Calculated properties

r2SCAN+rVV10 predicts that monoclinic Cu2SiTe3 (Cc) has a κL along a at 300 K (BTE, r2SCAN) of 7.17 W m-1 K-1, a lattice thermal conductivity along the b axis at 300 K (BTE, r2SCAN) of 6.73 W m-1 K-1, a lattice thermal conductivity along [001] at 300 K obtained by solving the BTE with r2SCAN force constants of 6.94 W m-1 K-1, a phonon mean free path at which the normalized cumulative κL reaches 0.5 (BTE with r2SCAN, T = 300 K) of 148.7 nm, an isotopically pure average lattice thermal conductivity at 300 K (r2SCAN, BTE) of 7.04 W m-1 K-1 and a fractional four-phonon contribution to the inverse lifetime of heat-carrying phonons at 300 K from Boltzmann transport theory at the r2SCAN level of 13.5 %.

DFT-r2SCAN gives tetragonal magnesium antimonate (P4_2/mnm) a κL along a at 300 K (BTE, r2SCAN) of 27.60 W m-1 K-1, a lattice thermal conductivity along the b axis at 300 K (BTE, r2SCAN) of 27.60 W m-1 K-1, a lattice thermal conductivity along [001] at 300 K obtained by solving the BTE with r2SCAN force constants of 33.09 W m-1 K-1, a phonon mean free path at which the normalized cumulative κL reaches 0.5 (BTE with r2SCAN, T = 300 K) of 112.0 nm, an isotopically pure average lattice thermal conductivity at 300 K (r2SCAN, BTE) of 29.90 W m-1 K-1 and a fractional four-phonon contribution to the inverse lifetime of heat-carrying phonons at 300 K from Boltzmann transport theory at the r2SCAN level of 2.4 %.

DFT-r2SCAN predicts that BaMg2Sb2O8 (R-3) has a κL along a at 300 K (BTE, r2SCAN) of 1.41 W m-1 K-1, a lattice thermal conductivity along the b axis at 300 K (BTE, r2SCAN) of 1.41 W m-1 K-1, a lattice thermal conductivity along [001] at 300 K obtained by solving the BTE with r2SCAN force constants of 0.93 W m-1 K-1, a phonon mean free path at which the normalized cumulative κL reaches 0.5 (BTE with r2SCAN, T = 300 K) of 1.2 nm, an isotopically pure average lattice thermal conductivity at 300 K (r2SCAN, BTE) of 1.26 W m-1 K-1 and a fractional four-phonon contribution to the inverse lifetime of heat-carrying phonons at 300 K from Boltzmann transport theory at the r2SCAN level of 24.8 %.

DFT-r2SCAN predicts that monoclinic InHgCuTe3 (Cm) (remark: without scattering by electrons) has a κL along a at 300 K (BTE, r2SCAN) of 1.65 W m-1 K-1, a lattice thermal conductivity along the b axis at 300 K (BTE, r2SCAN) of 1.91 W m-1 K-1, a lattice thermal conductivity along [001] at 300 K obtained by solving the BTE with r2SCAN force constants of 1.58 W m-1 K-1, an isotopically pure average lattice thermal conductivity at 300 K (r2SCAN, BTE) of 1.68 W m-1 K-1 and a lattice contribution to the thermal conductivity at 300 K, maximized over direction (Boltzmann equation, r2SCAN functional) of 1.91 W m-1 K-1.

DFT-r2SCAN predicts that PbSe2 (Fd-3m) (remark: without scattering by electrons) has a κL along a at 300 K (BTE, r2SCAN) of 1.22 W m-1 K-1, a lattice thermal conductivity along the b axis at 300 K (BTE, r2SCAN) of 1.22 W m-1 K-1, a lattice thermal conductivity along [001] at 300 K obtained by solving the BTE with r2SCAN force constants of 1.22 W m-1 K-1, an isotopically pure average lattice thermal conductivity at 300 K (r2SCAN, BTE) of 1.23 W m-1 K-1 and a lattice contribution to the thermal conductivity at 300 K, maximized over direction (Boltzmann equation, r2SCAN functional) of 1.22 W m-1 K-1.

DFT-r2SCAN predicts that SrGeN (P4/nmm) (remark: without scattering by electrons; metallic, and in good metals electrons carry most of the heat; the lattice part leaves out scattering by electrons, so may be too high) has a κL along a at 300 K (BTE, r2SCAN) of 3.90 W m-1 K-1, a lattice thermal conductivity along the b axis at 300 K (BTE, r2SCAN) of 3.90 W m-1 K-1, a lattice thermal conductivity along [001] at 300 K obtained by solving the BTE with r2SCAN force constants of 4.33 W m-1 K-1, an isotopically pure average lattice thermal conductivity at 300 K (r2SCAN, BTE) of 4.12 W m-1 K-1 and a lattice contribution to the thermal conductivity at 300 K, maximized over direction (Boltzmann equation, r2SCAN functional) of 4.33 W m-1 K-1.

DFT-r2SCAN predicts that monoclinic Ti3Ca2O8 (C2/m) has a κL along a at 300 K (BTE, r2SCAN) of 2.88 W m-1 K-1, a lattice thermal conductivity along the b axis at 300 K (BTE, r2SCAN) of 3.06 W m-1 K-1, a lattice thermal conductivity along [001] at 300 K obtained by solving the BTE with r2SCAN force constants of 3.33 W m-1 K-1, a phonon mean free path at which the normalized cumulative κL reaches 0.5 (BTE with r2SCAN, T = 300 K) of 16.3 nm, an isotopically pure average lattice thermal conductivity at 300 K (r2SCAN, BTE) of 3.06 W m-1 K-1 and a fractional four-phonon contribution to the inverse lifetime of heat-carrying phonons at 300 K from Boltzmann transport theory at the r2SCAN level of 20.9 %.

DFT-r2SCAN gives La2Be2O5 (C2/c) a κL along a at 300 K (BTE, r2SCAN) of 3.02 W m-1 K-1, a lattice thermal conductivity along the b axis at 300 K (BTE, r2SCAN) of 2.61 W m-1 K-1, a lattice thermal conductivity along [001] at 300 K obtained by solving the BTE with r2SCAN force constants of 2.88 W m-1 K-1, a phonon mean free path at which the normalized cumulative κL reaches 0.5 (BTE with r2SCAN, T = 300 K) of 3.1 nm, an isotopically pure average lattice thermal conductivity at 300 K (r2SCAN, BTE) of 2.84 W m-1 K-1 and a fractional four-phonon contribution to the inverse lifetime of heat-carrying phonons at 300 K from Boltzmann transport theory at the r2SCAN level of 19.4 %. Experimentally, La2Be2O5 (C2/c) has a thermal conductivity of 5 W/(m K) (laser rod material) and a thermal conductivity of 0.047 W/(cm K) (monoclinic, single crystal).

DFT-r2SCAN gives kesterite copper zinc tin selenide (remark: without scattering by electrons) a κL along a at 300 K (BTE, r2SCAN) of 7.03 W m-1 K-1, a lattice thermal conductivity along the b axis at 300 K (BTE, r2SCAN) of 7.03 W m-1 K-1, a lattice thermal conductivity along [001] at 300 K obtained by solving the BTE with r2SCAN force constants of 7.44 W m-1 K-1, an isotopically pure average lattice thermal conductivity at 300 K (r2SCAN, BTE) of 7.23 W m-1 K-1 and a lattice contribution to the thermal conductivity at 300 K, maximized over direction (Boltzmann equation, r2SCAN functional) of 7.44 W m-1 K-1. Experiment gives it a thermal conductivity of 3.3 W/(m K) (300 K) and a thermal conductivity of 3.2 W/(m K).

DFT-r2SCAN predicts that monoclinic Zn2CdTe3 (Cc) has a κL along a at 300 K (BTE, r2SCAN) of 6.27 W m-1 K-1, a lattice thermal conductivity along the b axis at 300 K (BTE, r2SCAN) of 5.60 W m-1 K-1, a lattice thermal conductivity along [001] at 300 K obtained by solving the BTE with r2SCAN force constants of 6.08 W m-1 K-1, a phonon mean free path at which the normalized cumulative κL reaches 0.5 (BTE with r2SCAN, T = 300 K) of 173.3 nm, an isotopically pure average lattice thermal conductivity at 300 K (r2SCAN, BTE) of 6.11 W m-1 K-1 and a fractional four-phonon contribution to the inverse lifetime of heat-carrying phonons at 300 K from Boltzmann transport theory at the r2SCAN level of 16.7 %.

DFT-r2SCAN predicts that BaTiSi3O9 (P-6c2) has a κL along a at 300 K (BTE, r2SCAN) of 2.50 W m-1 K-1, a lattice thermal conductivity along the b axis at 300 K (BTE, r2SCAN) of 2.50 W m-1 K-1, a lattice thermal conductivity along [001] at 300 K obtained by solving the BTE with r2SCAN force constants of 4.42 W m-1 K-1, a phonon mean free path at which the normalized cumulative κL reaches 0.5 (BTE with r2SCAN, T = 300 K) of 8.5 nm, an isotopically pure average lattice thermal conductivity at 300 K (r2SCAN, BTE) of 3.19 W m-1 K-1 and a fractional four-phonon contribution to the inverse lifetime of heat-carrying phonons at 300 K from Boltzmann transport theory at the r2SCAN level of 7.0 %.

DFT-r2SCAN gives beta-hafnium molybdate (C2/c) a κL along a at 300 K (BTE, r2SCAN) of 2.44 W m-1 K-1, a lattice thermal conductivity along the b axis at 300 K (BTE, r2SCAN) of 1.95 W m-1 K-1, a lattice thermal conductivity along [001] at 300 K obtained by solving the BTE with r2SCAN force constants of 2.61 W m-1 K-1, a phonon mean free path at which the normalized cumulative κL reaches 0.5 (BTE with r2SCAN, T = 300 K) of 13.1 nm, an isotopically pure average lattice thermal conductivity at 300 K (r2SCAN, BTE) of 2.45 W m-1 K-1 and a fractional four-phonon contribution to the inverse lifetime of heat-carrying phonons at 300 K from Boltzmann transport theory at the r2SCAN level of 19.3 %.

DFT-r2SCAN gives tetragonal ZnHgMg2S4 (I-42m) a κL along a at 300 K (BTE, r2SCAN) of 4.29 W m-1 K-1, a lattice thermal conductivity along the b axis at 300 K (BTE, r2SCAN) of 4.29 W m-1 K-1, a lattice thermal conductivity along [001] at 300 K obtained by solving the BTE with r2SCAN force constants of 2.88 W m-1 K-1, a phonon mean free path at which the normalized cumulative κL reaches 0.5 (BTE with r2SCAN, T = 300 K) of 28.7 nm, an isotopically pure average lattice thermal conductivity at 300 K (r2SCAN, BTE) of 3.90 W m-1 K-1 and a fractional four-phonon contribution to the inverse lifetime of heat-carrying phonons at 300 K from Boltzmann transport theory at the r2SCAN level of 26.0 %.

DFT-r2SCAN predicts that orthorhombic cadmium orthogermanate (Pnma) has a κL along a at 300 K (BTE, r2SCAN) of 1.61 W m-1 K-1, a lattice thermal conductivity along the b axis at 300 K (BTE, r2SCAN) of 2.27 W m-1 K-1, a lattice thermal conductivity along [001] at 300 K obtained by solving the BTE with r2SCAN force constants of 1.78 W m-1 K-1, a phonon mean free path at which the normalized cumulative κL reaches 0.5 (BTE with r2SCAN, T = 300 K) of 26.6 nm, an isotopically pure average lattice thermal conductivity at 300 K (r2SCAN, BTE) of 1.90 W m-1 K-1 and a fractional four-phonon contribution to the inverse lifetime of heat-carrying phonons at 300 K from Boltzmann transport theory at the r2SCAN level of 22.5 %.

r2SCAN+rVV10 gives monoclinic Al2Cu2Te3Se (C2) a κL along a at 300 K (BTE, r2SCAN) of 8.66 W m-1 K-1, a lattice thermal conductivity along the b axis at 300 K (BTE, r2SCAN) of 8.02 W m-1 K-1, a lattice thermal conductivity along [001] at 300 K obtained by solving the BTE with r2SCAN force constants of 8.49 W m-1 K-1, a phonon mean free path at which the normalized cumulative κL reaches 0.5 (BTE with r2SCAN, T = 300 K) of 152.8 nm, an isotopically pure average lattice thermal conductivity at 300 K (r2SCAN, BTE) of 8.57 W m-1 K-1 and a fractional four-phonon contribution to the inverse lifetime of heat-carrying phonons at 300 K from Boltzmann transport theory at the r2SCAN level of 14.8 %.

DFT-r2SCAN gives 10H-carborundum (P3m1) a κL along a at 300 K (BTE, r2SCAN) of 386.12 W m-1 K-1, a lattice thermal conductivity along the b axis at 300 K (BTE, r2SCAN) of 386.12 W m-1 K-1, a lattice thermal conductivity along [001] at 300 K obtained by solving the BTE with r2SCAN force constants of 264.13 W m-1 K-1, a phonon mean free path at which the normalized cumulative κL reaches 0.5 (BTE with r2SCAN, T = 300 K) of 623.4 nm, an isotopically pure average lattice thermal conductivity at 300 K (r2SCAN, BTE) of 388.84 W m-1 K-1 and a fractional four-phonon contribution to the inverse lifetime of heat-carrying phonons at 300 K from Boltzmann transport theory at the r2SCAN level of 1.1 %. In the lab, SiC (4H, P63mc) shows a thermal conductivity of 345 W/(m K) (single crystal, along c, 300 K, semi-insulating). In the lab, SiC (6H, P63mc) shows a thermal conductivity of 4.9 W/(cm K) (single crystal, in the basal plane, 300 K, n-type, N impurity 1e17 per cm3, longitudinal heat flow).

DFT-r2SCAN gives rhombohedral AlSiP (R3m) a κL along a at 300 K (BTE, r2SCAN) of 89.92 W m-1 K-1, a lattice thermal conductivity along the b axis at 300 K (BTE, r2SCAN) of 89.92 W m-1 K-1, a lattice thermal conductivity along [001] at 300 K obtained by solving the BTE with r2SCAN force constants of 68.84 W m-1 K-1, a phonon mean free path at which the normalized cumulative κL reaches 0.5 (BTE with r2SCAN, T = 300 K) of 218.1 nm, an isotopically pure average lattice thermal conductivity at 300 K (r2SCAN, BTE) of 84.19 W m-1 K-1 and a fractional four-phonon contribution to the inverse lifetime of heat-carrying phonons at 300 K from Boltzmann transport theory at the r2SCAN level of 7.0 %.

DFT-r2SCAN predicts that hexagonal Ta6Sr3Si4O26 (P-62m) has a κL along a at 300 K (BTE, r2SCAN) of 1.13 W m-1 K-1, a lattice thermal conductivity along the b axis at 300 K (BTE, r2SCAN) of 1.13 W m-1 K-1, a lattice thermal conductivity along [001] at 300 K obtained by solving the BTE with r2SCAN force constants of 2.09 W m-1 K-1, a phonon mean free path at which the normalized cumulative κL reaches 0.5 (BTE with r2SCAN, T = 300 K) of 1.7 nm, an isotopically pure average lattice thermal conductivity at 300 K (r2SCAN, BTE) of 1.48 W m-1 K-1 and a fractional four-phonon contribution to the inverse lifetime of heat-carrying phonons at 300 K from Boltzmann transport theory at the r2SCAN level of 16.7 %.

r2SCAN+rVV10 predicts that monoclinic ZnCu2GeTe2S2 (C2) has a κL along a at 300 K (BTE, r2SCAN) of 6.64 W m-1 K-1, a lattice thermal conductivity along the b axis at 300 K (BTE, r2SCAN) of 6.74 W m-1 K-1, a lattice thermal conductivity along [001] at 300 K obtained by solving the BTE with r2SCAN force constants of 6.76 W m-1 K-1, a phonon mean free path at which the normalized cumulative κL reaches 0.5 (BTE with r2SCAN, T = 300 K) of 132.1 nm, an isotopically pure average lattice thermal conductivity at 300 K (r2SCAN, BTE) of 6.80 W m-1 K-1 and a four-phonon contribution to the total scattering rate of heat-carrying phonons at 300 K (dispersion-corrected r2SCAN) of 12.7 %.

r2SCAN+rVV10 gives cubic K3SbSe3 (P2_13) a κL along a at 300 K (BTE, r2SCAN) of 0.42 W m-1 K-1, a lattice thermal conductivity along the b axis at 300 K (BTE, r2SCAN) of 0.42 W m-1 K-1, a lattice thermal conductivity along [001] at 300 K obtained by solving the BTE with r2SCAN force constants of 0.42 W m-1 K-1, a phonon mean free path at which the normalized cumulative κL reaches 0.5 (BTE with r2SCAN, T = 300 K) of 13.1 nm, an isotopically pure average lattice thermal conductivity at 300 K (r2SCAN, BTE) of 0.42 W m-1 K-1 and a fractional four-phonon contribution to the inverse lifetime of heat-carrying phonons at 300 K from Boltzmann transport theory at the r2SCAN level of 9.6 %.

DFT-r2SCAN gives rock salt magnesium monosulfide a κL along a at 300 K (BTE, r2SCAN) of 16.96 W m-1 K-1, a lattice thermal conductivity along the b axis at 300 K (BTE, r2SCAN) of 16.96 W m-1 K-1, a lattice thermal conductivity along [001] at 300 K obtained by solving the BTE with r2SCAN force constants of 16.96 W m-1 K-1, a phonon mean free path at which the normalized cumulative κL reaches 0.5 (BTE with r2SCAN, T = 300 K) of 18.1 nm, an isotopically pure average lattice thermal conductivity at 300 K (r2SCAN, BTE) of 17.87 W m-1 K-1 and a r2SCAN four-phonon scattering fraction for heat-carrying modes at 300 K of 21.1 %.

DFT-r2SCAN predicts that tetragonal BeCN2 (I-4m2) has a κL along a at 300 K (BTE, r2SCAN) of 63.32 W m-1 K-1, a lattice thermal conductivity along the b axis at 300 K (BTE, r2SCAN) of 63.32 W m-1 K-1, a lattice thermal conductivity along [001] at 300 K obtained by solving the BTE with r2SCAN force constants of 50.03 W m-1 K-1, a phonon mean free path at which the normalized cumulative κL reaches 0.5 (BTE with r2SCAN, T = 300 K) of 38.0 nm, an isotopically pure average lattice thermal conductivity at 300 K (r2SCAN, BTE) of 59.01 W m-1 K-1 and a fractional four-phonon contribution to the inverse lifetime of heat-carrying phonons at 300 K from Boltzmann transport theory at the r2SCAN level of 15.0 %.

DFT-r2SCAN predicts that rhombohedral Mg4Se3S (R3m) has a κL along a at 300 K (BTE, r2SCAN) of 19.09 W m-1 K-1, a lattice thermal conductivity along the b axis at 300 K (BTE, r2SCAN) of 19.09 W m-1 K-1, a lattice thermal conductivity along [001] at 300 K obtained by solving the BTE with r2SCAN force constants of 12.88 W m-1 K-1, a phonon mean free path at which the normalized cumulative κL reaches 0.5 (BTE with r2SCAN, T = 300 K) of 78.1 nm, an isotopically pure average lattice thermal conductivity at 300 K (r2SCAN, BTE) of 18.29 W m-1 K-1 and a fractional four-phonon contribution to the inverse lifetime of heat-carrying phonons at 300 K from Boltzmann transport theory at the r2SCAN level of 13.2 %.

DFT-r2SCAN gives tetragonal Zr3GeO8 (I-42m) a κL along a at 300 K (BTE, r2SCAN) of 4.87 W m-1 K-1, a lattice thermal conductivity along the b axis at 300 K (BTE, r2SCAN) of 4.87 W m-1 K-1, a lattice thermal conductivity along [001] at 300 K obtained by solving the BTE with r2SCAN force constants of 3.82 W m-1 K-1, a phonon mean free path at which the normalized cumulative κL reaches 0.5 (BTE with r2SCAN, T = 300 K) of 9.6 nm, an isotopically pure average lattice thermal conductivity at 300 K (r2SCAN, BTE) of 4.55 W m-1 K-1 and a fractional four-phonon contribution to the inverse lifetime of heat-carrying phonons at 300 K from Boltzmann transport theory at the r2SCAN level of 9.0 %.